| compound | symmetry | system | theory | remark | bulk modulus [GPa] | experiment |
|---|---|---|---|---|---|---|
| YTe (yttrium monotelluride) | P-6m2, No. 187 | - | PET-OMAD-S (machine-learned potential) | - | 64 | YTe (phase not stated): bulk modulus = 67 GPa |
| 2H-gallium(III) phosphide | - | - | GFN1-xTB (tight binding) | - | 69 | GaP (zincblende, F-43m): bulk modulus = 88.7 GPa |
| ReSSe | P-3m1 | - | LDA | - | 63 | - |
| Na2TaNbO6 | Fm-3m | - | PBE | - | 188 | - |
| TiO2 (titania) | P3121, No. 152 | - | rigid-ion Morse (force field) | - | 89 | TiO2 (tetragonal): bulk modulus = 210.6 GPa (single crystal, 293 K, Reuss value from single-crystal elastic constants) |
| B2 AlNi | Pm-3m | - | EAM (force field) | - | 100 | bulk modulus = 158 GPa |
| Co3Cu | C2/m, No. 12 | - | EAM (force field) | - | 166 | - |
| Pb2TiZrO6 | Pmm2, No. 25 | - | MACE-MPA-0 (machine-learned potential) | doubtful: it relaxed to a cell whose proportions differ from the given one's by over 8% | 64 | PbZr0.5Ti0.5O3 (alloy): bulk modulus = 76 GPa (ceramic, sample possibly porous) |
| antifluorite dimagnesium stannide | - | - | r2SCAN | - | 46 | bulk modulus = 41.3 GPa (single crystal, from measured single-crystal elastic constants) |
| TlGaSeTe | P-6m2 | - | PBE+D3(BJ) | - | 26 | - |
| EuPd2PAs | P4mm, No. 99 | - | SevenNet-l3i5 (machine-learned potential) | - | 105 | - |
| In3Ga2NSb4 | R3m, No. 160 | - | PET-OMAD-S (machine-learned potential) | - | 49 | - |
| WO3 (tungstic oxide) | P4/nmm, No. 129 | - | PBEsol | - | 187 | WO3 (P21/c): bulk modulus = 27 GPa |
| In2SeS | Pmn21 | - | PBE | - | 18 | - |
| Al4P3As | Amm2 | on the lattice of Ga4P3As | MACE-MPA-0+D3(BJ) (machine-learned potential) | - | 97 | - |
| half-Heusler IrMnSb | - | - | PBEsol | - | 158 | - |